[DFT (r2SCAN)] Ca2Pd2Ge in Fdd2: plasma energy ħω_p = 1.8 eV, ⟨v_F²⟩^(1/2) = 0.34 ×10⁶ m/s, total DOS at the Fermi level (both spins) = 0.23 per eV per atom, electron–phonon mass-enhancement parameter λ = 0.21, transport EPC parameter = 0.23, phonon energy ħω where cumulative λ_tr(ω) reaches λ_tr/2 = 11 meV
[DFT (PBEsol)] cubic GdPt₃ in Pm3̄m: plasma energy of the carriers of each spin = 3.5 eV, per-spin electronic density of states D(E_F) = 0.38 per eV per atom, λ_ep in each spin channel = 0.26, λ_tr (each spin) = 0.29
[DFT (r2SCAN)] tetragonal Tm₂Pd₂Pb in P4/mbm: plasma energy ħω_p = 4.6 eV, ⟨v_F²⟩^(1/2) = 0.61 ×10⁶ m/s, total DOS at the Fermi level (both spins) = 0.47 per eV per atom, electron–phonon mass-enhancement parameter λ = 0.40, transport EPC parameter = 0.45, phonon energy ħω where cumulative λ_tr(ω) reaches λ_tr/2 = 8.9 meV
[DFT (r2SCAN)] Pd7Ga3 in C2/m: plasma energy ħω_p = 3.9 eV, ⟨v_F²⟩^(1/2) = 0.54 ×10⁶ m/s, logarithmic average phonon frequency ω_log = 11 meV, Allen–Dynes root-mean-square phonon frequency ω_2 = 14 meV, electron-phonon coupling constant λ times mean square phonon energy = 49 meV², phonon energy at 50% of the integrated e-ph coupling strength λ = 11 meV
[DFT (r2SCAN)] hexagonal ScCuGe in P6̄2m: plasma energy ħω_p = 1.9 eV, ⟨v_F²⟩^(1/2) = 0.38 ×10⁶ m/s, total DOS at the Fermi level (both spins) = 0.15 per eV per atom, electron–phonon mass-enhancement parameter λ = 0.11, transport EPC parameter = 0.12, phonon energy ħω where cumulative λ_tr(ω) reaches λ_tr/2 = 20 meV
[DFT (r2SCAN)] Sr3Ag2 in R-3: plasma energy ħω_p = 2.5 eV, ⟨v_F²⟩^(1/2) = 0.37 ×10⁶ m/s, logarithmic average phonon frequency ω_log = 6.7 meV, Allen–Dynes root-mean-square phonon frequency ω_2 = 8.3 meV, electron-phonon coupling constant λ times mean square phonon energy = 15 meV², phonon energy at 50% of the integrated e-ph coupling strength λ = 7.3 meV
[DFT (r2SCAN)] tetragonal SrNiSi₃ in I4mm: plasma energy ħω_p = 4.9 eV, ⟨v_F²⟩^(1/2) = 0.70 ×10⁶ m/s, total DOS at the Fermi level (both spins) = 0.32 per eV per atom, electron–phonon mass-enhancement parameter λ = 0.44, transport EPC parameter = 0.44, phonon energy ħω where cumulative λ_tr(ω) reaches λ_tr/2 = 24 meV
[DFT (r2SCAN)] B1 zirconium nitride: plasma energy ħω_p = 8.9 eV, ⟨v_F²⟩^(1/2) = 1.06 ×10⁶ m/s, total DOS at the Fermi level (both spins) = 0.32 per eV per atom, electron–phonon mass-enhancement parameter λ = 0.84, transport EPC parameter = 1.14, phonon energy ħω where cumulative λ_tr(ω) reaches λ_tr/2 = 25 meV [measured: electron–phonon coupling constant = 0.67; ZrN (Fm-3m): plasma energy = 8.07 eV (film, 295 K, Drude-Lorentz fit to published optical spectra)]
[PBEsol + spin-orbit coupling] hexagonal CaPdPb in P6̄2m: ħω_p,a = 3.0 eV, ω_p (E ∥ c) = 3.2 eV
[DFT (r2SCAN)] orthorhombic Y₃Ni₂Ge₃ in Cmcm: plasma energy ħω_p = 2.7 eV, ⟨v_F²⟩^(1/2) = 0.42 ×10⁶ m/s, total DOS at the Fermi level (both spins) = 0.30 per eV per atom, electron–phonon mass-enhancement parameter λ = 0.28, transport EPC parameter = 0.29, phonon energy ħω where cumulative λ_tr(ω) reaches λ_tr/2 = 15 meV
[DFT (r2SCAN)] AlB2-type niobium diboride: plasma energy ħω_p = 8.7 eV, ⟨v_F²⟩^(1/2) = 0.89 ×10⁶ m/s, total DOS at the Fermi level (both spins) = 0.33 per eV per atom, electron–phonon mass-enhancement parameter λ = 0.81, transport EPC parameter = 0.79, phonon energy ħω where cumulative λ_tr(ω) reaches λ_tr/2 = 25 meV [measured: electron–phonon coupling constant = 0.36 (polycrystal, by McMillan's formula, McMillan formula from calorimetric Tc and Debye temperature)]
[DFT (r2SCAN)] 1H-CaAlSi: ħω_p,a = 4.7 eV, ω_p (E ∥ c) = 3.5 eV
[DFT (r2SCAN)] YCoGa5 in P4/mmm: ħω_p,a = 5.2 eV, ω_p (E ∥ c) = 3.7 eV
[DFT (r2SCAN)] tetragonal V₃B₂ in P4/mbm: plasma energy ħω_p = 4.1 eV, ⟨v_F²⟩^(1/2) = 0.45 ×10⁶ m/s, logarithmic average phonon frequency ω_log = 42 meV, Allen–Dynes root-mean-square phonon frequency ω_2 = 47 meV, electron-phonon coupling constant λ times mean square phonon energy = 390 meV², phonon energy at 50% of the integrated e-ph coupling strength λ = 40 meV
[DFT (r2SCAN)] eta-AuSn₄ in Ccce: plasma energy ħω_p = 5.5 eV, ⟨v_F²⟩^(1/2) = 0.82 ×10⁶ m/s, logarithmic average phonon frequency ω_log = 6.9 meV, Allen–Dynes root-mean-square phonon frequency ω_2 = 9.0 meV, electron-phonon coupling constant λ times mean square phonon energy = 69 meV², phonon energy at 50% of the integrated e-ph coupling strength λ = 6.6 meV
[PBEsol + spin-orbit coupling] TiW3 in Fm-3m: plasma energy ħω_p = 7.3 eV, ⟨v_F²⟩^(1/2) = 0.62 ×10⁶ m/s, total DOS at the Fermi level (both spins) = 0.82 per eV per atom, electron–phonon mass-enhancement parameter λ = 0.34, transport EPC parameter = 0.36, phonon energy ħω where cumulative λ_tr(ω) reaches λ_tr/2 = 20 meV